First-principles data

[GGA-PBE] Sr2CaZr2O7 in I4mm: volume = 15.0 Å³ per atom
[GGA-PBE] MgCd2ZnTe4 in Cm, +0.5% strain applied along the [001] axis: volume = 34.1 Å³ per atom
[GGA-PBE] Lu3Co11B4 in P6/mmm: volume = 11.5 Å³ per atom
[rVV10] ZnSn3O4 in P4mm, at a pressure of 6 GPa: volume = 15.7 Å³ per atom
[GGA-PBE] Ta6GaSn in P-6m2: volume = 18.4 Å³ per atom
[GGA-PBE] Al4As3P in P-43m: volume = 22.9 Å³ per atom
[GGA-PBE] Al3GaAs4 in R3m: volume = 23.6 Å³ per atom
[GGA-PBEsol] Ti5Cr2N7 in C2/m, C2/m order with 48% unlike pairs: volume = 9.0 Å³ per atom
[MACE-MPA-0 (machine-learned potential)] rock-salt PaN: volume = 15.2 Å³ per atom
[GGA-PBE] InAl2N3 in Cm, ε_biax = +2.4% in the (010) plane: volume = 12.7 Å³ per atom
[GGA-PBEsol] SrCoNO2 in P4/mmm, +2.4% strain applied along the [110] axis: volume = 11.1 Å³ per atom
[rev-vdW-DF2] Bi4SeS in P3m1: volume = 30.2 Å³ per atom
[GGA-PBE] MnCr2O4 in Fd-3m: volume = 10.8 Å³ per atom; vs experiment: volume 10.72 Å³/atom (diffraction)
[PET-OMat-S (machine-learned potential)] RbSr3AsSe2 in P4/mmm, ε_biax = -2% in the (001) plane: volume = 36.3 Å³ per atom
[PET-OMat-S (machine-learned potential)] MnFeAl2 in P4/mmm, -1.5% strain applied along the [100] axis: volume = 12.3 Å³ per atom
[PET-MAD-S 1.6 (machine-learned potential)] Ti3Nb2N5 in R-3m, ε_biax = -3.6% in the (10-10) plane: volume = 9.7 Å³ per atom
[GGA-PBE] SrPbHf2O6 in Pmm2 (remark: doubtful): volume = 14.6 Å³ per atom
[PET-OMat-S (machine-learned potential)] HfTi3N4 in Cmmm, ε_biax = +3% in the (100) plane: volume = 10.6 Å³ per atom
[MEAM (force field)] α-Ti in P6_3/mmc, ε_biax = +2.4% in the (0001) plane: volume = 18.1 Å³ per atom; vs experiment: unstrained Ti (P63/mmc): volume 17.66 Å³/atom (diffraction)
[GGA-PBEsol] ScIn3Al2N6 in P3m1, +1.5% uniaxial strain along [0001]: volume = 13.7 Å³ per atom
[GGA-PBEsol] SrFeO2 in P4/mmm: volume = 12.8 Å³ per atom; vs experiment: volume 13.84 Å³/atom (diffraction)
[r²SCAN] Ta4Co7Ge6 in Im-3m (remark: doubtful): volume = 13.4 Å³ per atom
[GGA-PBE] Zn2Bi in P6/mmm: volume = 22.0 Å³ per atom
[CHGNet 0.3.0+D3(BJ) (machine-learned potential)] MgAgAs-type ScAuSn, +3% strain applied along the [001] axis: volume = 22.1 Å³ per atom; vs experiment: unstrained ScAuSn (F-43m): volume 22.04 Å³/atom (diffraction)